Computed values

rhombohedral BiMgZnSc₃S₈ [R3m, No. 160], start: r²SCAN, carriers: holes by G0W0 from r2SCAN, with spin-orbit coupling where it matters, at 300 K => valence-band density of states mass from G₀W₀ 4.49 m0
zinc-blende ZnO by r2SCAN => crystal density 5.73 g cm⁻³, ΔE vs. competing phases 9 meV atom⁻¹, energy of cohesion 3.78 eV atom⁻¹ [experimental value: ZnO (P63mc): cohesive energy 3.78 eV per atom (heats of formation); ZnO (zincite, P63mc): density 5.6 g/cm³]
monoclinic rubidium indium arsenide RbInAs₄ [C2, No. 5], temperature: 300 by derived from AMSET without the carriers' screening of phonons (r2SCAN's bands fitted to HSE06's, with spin-orbit coupling), and from the phonons' Boltzmann equation (r2SCAN+rVV10) => maximum n-type thermoelectric figure of merit at 600 K (κL scaled from 300 K) 0.92
orthorhombic Zn₂Ni₂PdPtO₈ [P222₁, No. 17] by r2SCAN+U => crystal density 7.41 g cm⁻³, ΔE vs. competing phases -28 meV atom⁻¹
rhombohedral zinc cobalt sulfide ZnCoS₂ [R3m, No. 160], temperature: 300 by r2SCAN+rVV10 (remark: without scattering by spins) => κL along the highest-κ direction at room temperature (r2SCAN, BTE) 47.85 W/m-K, lattice contribution to the thermal conductivity at room temperature (directional average, single isotope per element, r2SCAN + BTE) 51.16 W/m-K, κ_lat along the a axis at room temperature from the phonon Boltzmann equation in r2SCAN 47.85 W/m-K, κ_lat,b (300 K, BTE, r2SCAN) 47.85 W/m-K, lattice thermal conductivity κL in the c direction at room temperature from the phonon BTE with the r2SCAN functional 43.88 W/m-K
tetragonal mercury indium selenide [I4̄2m, No. 121] by r2SCAN+rVV10 => mean atomic volume 28.3 Å^3/atom [experimental value: HgIn2Se4 (I-4): volume 28.00 Å³/atom (diffraction)]
Ta2IrAl3 [P63/mmc], (11-20) surface by PBEsol => WF 4.04 eV
trigonal thulium silver telluride TmAgTe₂ [P3m1, No. 156] by HSE06 (remark: 4f levels left out) => calculated minimum direct band gap 2.54 eV, calculated Eg (with SOC) 1.44 eV
tetragonal Zr₂Nb₄Pb intermetallic [I4/mmm, No. 139] by r2SCAN => heat of formation -0.05 eV atom⁻¹
tetragonal tin oxide Sn₁₃O₂₄ [P4₂/m, No. 84], gap: G0W0, wavelength: 589, thickness: 500 by r2SCAN with independent particles and G0W0's gap => difference in optical absorption threshold between polarizations 0.19 eV, optical absorption coefficient α at 589 nm 0.05 per μm, photovoltaic efficiency limit for an absorber thickness of 500 nm 3.6 %, IPA optical dielectric constant 4.19
monoclinic strontium lead titanium oxide Sr₂PbTiO₆(112̄) slab [P2₁/c, No. 14] by r2SCAN => surface energy per unit area 1.05 J m-2
LiPb2TeO6 [R-3] by r2SCAN => crystal density 8.37 g cm⁻³, ΔE vs. competing phases 91 meV atom⁻¹, energy of cohesion 3.94 eV atom⁻¹, density of states at the Fermi level 0.53 per eV per atom